## orthorhombic barium titanate
SCAN results
theoretical E<sub>gap</sub>: 2.55 eV
experiment: BaTiO3 (P4mm): band gap = 3.3 eV

## LaYO3 [P3m1], at 2.5 GPa
PBE0@PBE results
theoretical direct band gap: 6.975 eV

## sodium carbonate (Na<sub>2</sub>CO<sub>3</sub>) [No. 12], (010) plane strained biaxially by +2%
DFT (PBE) results
lowest optical phonon frequency at Γ (imaginary shown as negative): -90.19 cm-1
mean electronic dielectric constant ε<sub>∞</sub>: 2.304
zero-frequency electronic refractive index (directional average): 1.518
experiment: unstrained Na2CO3 (C2/m): refractive index = 1.535 (powder)

## CdZn<sub>5</sub>Se<sub>6</sub> [No. 156], using the CdZn<sub>5</sub>S<sub>6</sub> cell parameters
PBEsol0 results
theoretical direct band gap: 3.273 eV
experiment: unstrained CdZn5Se6 (alloy, F-43m): band gap = 2.43 eV (295 K, free-exciton photoluminescence)

## Sn<sub>3</sub>C<sub>9</sub>Si<sub>4</sub> [No. 156]
DFT (PBEsol) results
atomic volume: 11.6 Å³/atom

## Al<sub>2</sub>PAs [No. 115], +3% [100]/[001] shear strain
GFN1-xTB (tight binding) results
strain energy: 2.619 meV per atom
shear stress: 1.300 GPa

## Fe3Co2Mn [P-3m1], +2% biaxial strain in the (10-10) plane, other dimensions held
DFT (PBEsol) results
density of states within about 0.2 eV of the Fermi energy: 0.941 states/eV per atom
maximum site-projected spin moment: 2.685 Bohr magnetons
strain energy: 12.34 meV per atom
average in-plane stress (tensile positive): 8.432 GPa

## Ruddlesden–Popper Sr<sub>3</sub>V<sub>2</sub>O<sub>7</sub>, +2% [001] uniaxial strain
DFT (PBE) results
density of states within about 0.4 eV of the Fermi energy: 0.308 states/eV per atom

## tetragonal palladium oxide
DFT (PBE) results
atomic volume: 13.0 Å³/atom
experiment: volume = 12.23 Å³/atom (diffraction)

## W<sub>3</sub>MoSe<sub>8</sub> [No. 25]
DFT (PBE) results
remark: doubtful
average electron effective mass: 0.72 m₀

## PbMgSeTe [R3m]
DFT (PBEsol) results
average electron effective mass: 0.22 m₀

## Ru2PtNi [P4/mmm]
revPBE results
density of states within about 0.2 eV of the Fermi energy: 1.657 states/eV per atom
average Fermi velocity: 3.064 10⁵ m/s

## B2 CuZn, (110) plane strained biaxially by -2.4%
DFT (r2SCAN) results
theoretical E<sub>gap</sub>: 0.00 eV
experiment: unstrained CuZn (Pm-3m): band gap = 0 eV (metallic, no gap)

## cubic barium disilicide
DFT (r2SCAN) results
remark: without LO-TO splitting
top zone-centre optical mode: 351 cm-1
experiment: BaSi2 (orthorhombic, Pnma): highest zone-centre phonon = 486 cm⁻¹ (film, Raman microscopy)

## MgAuZn<sub>2</sub> [No. 225]
PW91 results
density of states within about 0.2 eV of the Fermi energy: 0.191 states/eV per atom
average Fermi velocity: 13.99 10⁵ m/s

## Cd<sub>2</sub>Hg<sub>2</sub>ZnTe<sub>5</sub> [No. 44]
PBE+D3 results
formation energy from the elements: -0.28 eV atom⁻¹